Calculated properties

* orthorhombic Mg2CdSc6Hg3 [Cmmm, No. 65]: PBEsol lowest optical phonon at the zone centre (negative if imaginary) 30.24 cm⁻¹
* monoclinic AlTe [C2/m, No. 12]: PBEsol volume 24.3 Å³ per atom
* rhombohedral YSc2AlN4 [R3m, No. 160]: MACE-MPA-0+D3(BJ) (machine-learned potential) bulk modulus 204 GPa
* WCo8 [I4/mmm]: PBEsol+DMFT largest lasting moment of a d shell in the paramagnet 0.461 μB, largest instantaneous moment of a d shell 1.532 μB, mass enhancement of the quasiparticles 1.785
* trigonal Ca2Al2Se5 [P-3m1, No. 164], (0001)-plane biaxial strain: +0.5%: r²SCAN+D3(BJ) calculated band gap 1.34 eV
* trigonal Zn2Ga2S5 [P-3m1, No. 164]: rVV10 (remark: without LO-TO splitting) highest zone-center phonon 412 cm⁻¹
* AlPGeS [P3m1], on the lattice of AlPSiS: rVV10 lowest optical phonon at the zone centre (negative if imaginary) 77.98 cm⁻¹
* orthorhombic InGa2AlAs4 [Pmm2, No. 25]: HSE06 lattice constant a 4.085 Å, lattice constant b 4.089 Å, lattice constant c 11.61 Å, density 4.974 g/cm³, mean distance to the nearest neighbour 2.488 Å, shortest distance from As to its first shell of neighbours 2.464 Å
* antiperovskite La3InO, +0.75% uniaxial strain parallel to [110]: LDA density of states within about 0.2 eV of the Fermi level 0.658 states/eV per atom
* Cu2HgSiS4 [Pc], +4.5% shear strain between [001] and [010]: PBEsol lowest optical phonon at the zone centre (negative if imaginary) 37.74 cm⁻¹
* orthorhombic BaPdAs2 [Cmcm, No. 63], lattice parameters set to BaPdSb2 values: PBEsol lowest optical phonon at the zone centre (negative if imaginary) -89.75 cm⁻¹
* trigonal CsLiGeF6 [P312, No. 149], (0001)-plane biaxial strain: -1.5%: HSE06 lowest optical phonon at the zone centre (negative if imaginary) 48.91 cm⁻¹
* rhombohedral Sc2ZnO4 [R3m, No. 160]: ωB97X calculated band gap 9.66 eV
* CdZn3Te2S2 [Amm2]: PET-MAD-S 1.6 (machine-learned potential) formation energy -0.71 eV per atom
* tetragonal Ta2AuZn [P4/mmm, No. 123]: PET-OMat-S (machine-learned potential) shear modulus (Hill average) 67.99 GPa, Young's modulus (Hill average) 179.7 GPa, elastic constant C11 261.8 GPa, elastic constant C12 111.2 GPa, elastic constant C13 130.7 GPa, elastic constant C33 241.3 GPa
* fluorite-type PtAl2 [Fm-3m]: PET-MAD-S 1.6 (machine-learned potential) highest zone-centre vibration of the computed cell 321.6 cm⁻¹
* monoclinic NaAsSe3 [C2/m, No. 12]: PET-OMat-S (machine-learned potential) (remark: doubtful: it relaxed to a cell whose proportions differ from the given one's by over 8%) bulk modulus 13 GPa
* rhombohedral GaAlO3 [R3m, No. 160], P = 1.5 GPa: rev-vdW-DF2 volume 9.9 Å³ per atom
* monoclinic LaYTe2F2 [P2/m, No. 10]: LDA (remark: doubtful: it includes the strain energy of another functional's geometry) energy of mixing from LaTeF and YTeF in the R-3m structure 14.75 meV/atom
* ZrTi2O [Cmmm]: r²SCAN phonon-limited resistivity at 300 K 28.9 μΩ cm
* rhombohedral Ir2Zn3 [R-3m, No. 166]: HISS calculated band gap 0.00 eV
* rhombohedral Mg4ZnSSe4 [R3m, No. 160]: PBEsol formation energy -1.13 eV per atom
* trigonal Mg2Hg2SeTe3 [P3m1, No. 156], lattice parameters set to Cd2Hg2SeTe3 values: HSE06 calculated smallest direct gap 0.499 eV
* rhombohedral CaPdAuZn [R3m, No. 160]: r²SCAN+SOC volume 20.4 Å³ per atom
* monoclinic ScAl3GeO8 [Cm, No. 8]: r²SCAN volume 10.7 Å³ per atom
* orthorhombic Be2TeO [Cmmm, No. 65]: SOGGA11-X median energy of the optical transitions 8.545 eV
* triclinic Lu4Se5S [P-1, No. 2]: PBEsol (remark: doubtful) static dielectric constant 19.5
* Cd2I3Cl3 [C2]: N12 elastic Debye temperature 61.01 K
* orthorhombic PbBr2, P = 6 GPa: LDA volume 24.8 Å³ per atom; vs experimental value: PbBr2 (Pnma) at ambient pressure: volume 30.34 Å³/atom (diffraction)
* chalcopyrite CuAlS2 [I-42d], +2% uniaxial strain along [001]: HSE06 calculated band gap 3.16 eV; vs experimental value: unstrained CuAlS2 (I-42d): band gap 3.4 eV
* rock-salt RbH [Fm-3m]: LDA calculated band gap 2.42 eV; vs experimental value: band gap 4.91 eV (powder, optical transmission)
* trigonal InGaAl4P6 [P3m1, No. 156], (0001)-plane biaxial strain: -2%: r²SCAN energy relative to the unstrained cell 10.47 meV/atom, mean in-plane stress, positive in tension -4.041 GPa